Simulation summary

## tetragonal Ti5SiSb2(101) (I4/mcm)
DFT-r2SCAN results
vacuum work function: 3.81 eV

## Heusler YbPd2Pb
DFT (LDA) results
net magnetic moment μ: 0.00 Bohr magnetons per atom

## tetragonal PdTl2 (I4/mcm)
r²SCAN+rVV10 results
ρ: 12.98 g cm⁻³
energy above the convex hull of competing phases: -5 meV atom⁻¹
cohesive energy Ec: 3.23 eV/atom
density of states at the Fermi level: 0.40 per eV per atom

## Nb2Sn5 (C2/m)
r²SCAN+rVV10 results
ΔHf: -0.09 eV/atom

## MgMo2Ga4 (I4/mmm)
DFT-r2SCAN results
ΔHf: -0.09 eV/atom

## LiOH (P4/nmm)
DFT-HSE06 results
calculated minimum direct band gap: 6.04 eV

## beta-NaBH4 (P4_2/nmc)
PET-MAD corrected by r²SCAN, by classical dynamics results
remark: an upper limit
log₁₀ of the sodium self-diffusion coefficient (or its upper limit) from molecular dynamics with a DFT-corrected interatomic potential at 600 K with 2% of Na sites vacant: -6.32 cm²/s
log σ_ion (or upper bound) for Na at T = 600 K and 2% Na-site vacancy concentration: -1.64 log₁₀ of S/cm

## monoclinic ThCBr (C2/m)
r²SCAN+D4 results
ΔHf: -1.26 eV/atom

## CrB-type ThRu(010)
DFT-PBE results
vacuum work function: 3.13 eV

## NaCuTe (P63/mmc)
r²SCAN+rVV10 results
ΔHf: -0.57 eV/atom

## GaAs:Zn ([Zn] = 10^20.7 cm⁻³, growth temperature 1000 °C, anion share 0.75)
VASP (PBEsol with hybrid band edges) results
log₁₀ of the hole density in cm⁻³: 20.36
acceptor ionisation energy: 0.0223 eV
dopant chemical potential relative to saturation: 0.0481 eV

## AlIn3P4 region 1.15 µm thick with a doping level of 1 × 10¹⁵ cm⁻³
golden-rule ionisation rates on PBE orbitals with energies matched to HSE06 results
electron ionisation threshold energy: 3.64 eV

## monoclinic Ca3TeO6 (P2_1/c)
DFT-PBEsol results
net magnetic moment μ: 0.00 Bohr magnetons per atom

## NaLiH2 (R-3m)
DFT-PBE results
calculated minimum direct band gap: 4.17 eV

## LiCaF3 (R3c)
DFT-r2SCAN results
net magnetic moment μ: 0.00 Bohr magnetons per atom

## CaPt3 (Pm-3m), interstitial H
DFT-r2SCAN results
binding energy of an extra hydrogen atom to the host lattice: 0.19 eV
relaxation volume of one H interstitial: 4.6 Å^3
total magnetic moment of the cell with one extra H atom relative to the pristine cell: 0.00 Bohr magnetons

## LaCuBi2 (P4/nmm)
DFT-PBEsol results
ΔHf: -0.58 eV/atom

## hexagonal ThIr3Si2 (P6/mmm)
r²SCAN+rVV10 results
ρ: 14.51 g cm⁻³
cohesive energy Ec: 7.47 eV/atom
density of states at the Fermi level: 0.31 per eV per atom

## Ru Σ7(21-30) with two B
DFT-PBE results
work of separation per unit area: 5.10 J/m2
solute segregation energy ΔE_seg: -1.92 eV per solute
embrittling potency ΔE_emb: -0.201 eV per solute
ΔE_seg of the most weakly bound solute: -1.82 eV

## trigonal Zr2TlPbP (P3m1)
r²SCAN+rVV10 results
ΔHf: -0.64 eV/atom

## hexagonal LaSmThAl6 (P6mm)
DFT-PBEsol results
ρ: 5.63 g cm⁻³
density of states at the Fermi level: 0.38 per eV per atom

## gamma-CuBr (F-43m)
DFT-r2SCAN results
ΔHf: -0.33 eV/atom
experimental value: formation enthalpy -105.6 kJ/mol (powder, 298.15 K, HBr solution calorimetry)

## MgTiN2 (R-3m)
r²SCAN+rVV10 results
ρ: 4.28 g cm⁻³
energy above the convex hull of competing phases: -126 meV atom⁻¹
cohesive energy Ec: 5.71 eV/atom

## Y5Th3Ru8 (Pm-3m)
r²SCAN+rVV10 results
ΔHf: -0.40 eV/atom

## monoclinic Al3BO6 (Cm)
DFT-r2SCAN results
ρ: 2.97 g cm⁻³
energy above the convex hull of competing phases: 21 meV atom⁻¹
cohesive energy Ec: 6.52 eV/atom

## Pt2CuGa (P4/mmm), (001) surface
DFT-r2SCAN results
vacuum work function: 4.43 eV

## hexagonal LaPdAs (P6_3/mmc)
DFT-PBEsol results
ρ: 8.19 g cm⁻³
density of states at the Fermi level: 0.19 per eV per atom

## orthorhombic LaRhGe (Pmmn)
r²SCAN+rVV10 results
ρ: 8.02 g cm⁻³
energy above the convex hull of competing phases: 31 meV atom⁻¹
cohesive energy Ec: 5.66 eV/atom
density of states at the Fermi level: 0.47 per eV per atom

## FeSi-type PtAl(100)
RPBE results
DFT-RPBE adsorption energy E_ads of H: -0.09 eV
RPBE-calculated adsorption energy E_ads for CO: -1.07 eV
energy of adsorption of H minus that of CO using the Hammer–Hansen–Nørskov revised PBE (RPBE) functional: 0.98 eV

## cubic Re3Ge3As4(211) (Im-3m)
DFT-r2SCAN results
surface energy σ: 1.27 J/m2

## hexagonal LaNiZn4 (P-6m2)
DFT-r2SCAN results
volume: 16.9 Å³ per atom

## delafossite AgCoO2(01-12) (R-3m), spin polarization neglected
DFT-r2SCAN results
surface energy σ: 1.24 J/m2